[PET-OMat-S+D3(BJ) (machine-learned potential)] BiSbSe₂Te (R3m), +0.75% (0001) biaxial strain: volume per atom = 29.3 Å³ per atom
[DFT (PBE)] Ag₆I₂STe (C2), uniaxial [001] strain of -2.25%: volume per atom = 26.8 Å³ per atom
[GFN1-xTB (tight binding)] Bi₄SSe₂Te₃ (Pm), -3% strain along [001], no Poisson relaxation: total energy per atom referenced to zero strain = 5.402 meV per atom, σ_uniaxial (tensile > 0) = -2.375 GPa
[PBE+D3(BJ)] In2Ga6Se5S3 (P3m1), -1.6% uniaxial strain along [11-20]: cell length a = 3.763 Å, c-axis length = 31.99 Å, ρ_calc = 4.869 g/cc, avg. NN distance r_NN = 2.463 Å, shortest S nearest-neighbour distance = 2.384 Å, longest S–X distance (X = first-shell neighbor) = 2.507 Å
[SevenNet-l3i5 (machine-learned potential)] Ni3Fe (I4/mmm): structural energy difference relative to the Pm3̄m form = 2.28 meV per atom
[DFT (PBEsol)] CGe₅Si₂ (P3m1), uniaxial [112̄0] strain of -1.5% (remark: doubtful): electronic density of states near the Fermi level (within about 0.2 eV) = 0.073 states/eV per atom
[DFT-LDA] tin diselenide (Ibam), uniaxial [100] strain of +1%: volume per atom = 29.1 Å³ per atom [experiment: unstrained SnSe2 (P-3m1): volume = 25.73 Å³/atom (diffraction)]
[DFT (PBEsol)] TiS (R-3m), on the lattice of MnS: electronic density of states near the Fermi level (within about 0.4 eV) = 1.081 states/eV per atom, largest normal-mode wavenumber at the simulation cell's Brillouin-zone center = 314.5 cm^-1
[DFT-LDA] Ga₂InP₃ (Cm): effective mass of electrons = 0.17 m_0
[LAK] Bi₂GaTl (P4/mmm), uniaxial [100] strain of -1.6%: electronic density of states near the Fermi level (within about 0.2 eV) = 0.484 states/eV per atom, σ_uniaxial (tensile > 0) = -0.442 GPa
[DFT (r2SCAN)] Pb4GeSn3 (P2), +1% uniaxial strain along [001]: cell length a = 6.600 Å, unit-cell parameter b = 6.635 Å, c-axis length = 6.750 Å, ρ_calc = 7.065 g/cc, avg. NN distance r_NN = 2.809 Å, shortest Pb nearest-neighbour distance = 2.790 Å
[DFT (r2SCAN)] CGeO₈Si₂ (P3), at 10 GPa: effective mass of electrons = 0.70 m_0